Computed values

Task: estimate the DFT (PBEsol) result for orthorhombic CaGe in Cmcm (ε_biax = +3% in the (001) plane, all other strains zero) (remark: without LO-TO splitting).
Answer: highest-frequency Γ mode without LO–TO splitting 208 1/cm

Q: What does PET-OMat-S+D3(BJ) (machine-learned potential) give for trigonal HgZn7S6Te2 in P3m1 (remark: without LO-TO splitting)?
A: The highest-frequency Γ mode without LO–TO splitting is 337 1/cm.

Task: estimate the DFT (PBEsol) result for ScCuSnS3 in P21/m (on the lattice of YCuSnS3) (remark: without LO-TO splitting).
Answer: highest-frequency Γ mode without LO–TO splitting 285 1/cm

Task: estimate the DFT (PBEsol) result for monoclinic LiMnO2 (remark: not the ground state; without LO-TO splitting).
Answer: highest-frequency Γ mode without LO–TO splitting 606 1/cm
As measured, LiMnO2 (Pmmn) has a highest zone-centre phonon of 657 cm⁻¹ (powder, Raman).

Task: estimate the r2SCAN meta-GGA result for monoclinic Na2SnZrS4 in P2/m (remark: without LO-TO splitting).
Answer: highest-frequency Γ mode without LO–TO splitting 301 1/cm

Q: What does PET-OMat-S (machine-learned potential) give for trigonal Y2In3Ga3As8 in P3m1 (remark: without LO-TO splitting)?
A: The highest-frequency Γ mode without LO–TO splitting is 248 1/cm.

Task: estimate the HISS+SOC result for tetragonal Li2TlPO4 in I-42m (remark: without LO-TO splitting).
Answer: highest-frequency Γ mode without LO–TO splitting 1034 1/cm

Task: estimate the Stillinger-Weber (force field) result for Cd2HgSeTe2 in Imm2 (remark: without LO-TO splitting).
Answer: highest-frequency Γ mode without LO–TO splitting 228 1/cm